Formula	Space group	System	Functional	Remark	Result	experimental value
tetragonal MnZn	P4/mmm	-	MS-PBEl	doubtful	magnetic moment 1.6 μB/atom	-
monoclinic GaSb₂Se	C2/m	input structure in space group P-1	SevenNet-l3i5 (machine-learned potential)	doubtful: it relaxed to a cell whose proportions differ from the given one's by over 8%	formation energy -0.2 eV/atom	-
monoclinic Sr₃Al₂In₄	C2/m	-	LDA	-	volume 27 Å³/atom	-
C11H7N	P21	+2.25% biaxial strain in the (001) plane	r2SCAN+D3(BJ)	-	volume 10 Å³/atom	unstrained C11H7N (P21): volume 10.20 Å³/atom (100 K, diffraction)
rhombohedral COS (carbon oxysulfide)	R3m	at p = 1.5 GPa	optB88-vdW	without LO-TO splitting	highest zone-center phonon 1948 cm-1	COS (R3m): highest zone-centre phonon 2004 cm⁻¹ (film, 65 K, infrared transmission at normal incidence)
triclinic C₅H₅N₃O	P-1	at p = 2 GPa	r2SCAN+D3(BJ)	-	volume 8 Å³/atom	C5H5N3O (P-1) at ambient pressure: volume 9.55 Å³/atom (10 K, diffraction)
hexagonal Na₄SrCS	P-6m2	-	MACE-MPA-0 (machine-learned potential)	doubtful: it relaxed to a cell whose proportions differ from the given one's by over 8%; without LO-TO splitting	highest zone-center phonon 260 cm-1	-
Y4Zn2Al	R-3m	on the lattice of Ca4Zn2Al	r2SCAN+SOC	-	density of states within about 0.2 eV of the Fermi level 1.050 states/eV per atom	-
tetragonal CO₂ (carbon dioxide)	P4₂/mnm	at p = 2 GPa	G0W0+BSE	-	binding energy of the lowest direct exciton 4.507 eV; refractive index at 589 nm with excitons 1.536	CO2 (solid, Pa-3) at ambient pressure: refractive index 1.41 (at 589 nm)
monoclinic ordered In₀.₂₅Ga₀.₂₅Al₀.₅P₀.₅Sb₀.₂₅As₀.₂₅	Cm	ε_biax = -1% in the (010) plane	PBE0	-	calculated band gap 1.4 eV	-
rhombohedral Pt₃Se₄	R-3m	-	rev-vdW-DF2	-	volume 20 Å³/atom	-
CaFeCoC2	I-4m2	-	HISS	-	lowest optical phonon at the zone centre (negative if imaginary) 128.1 cm⁻¹	-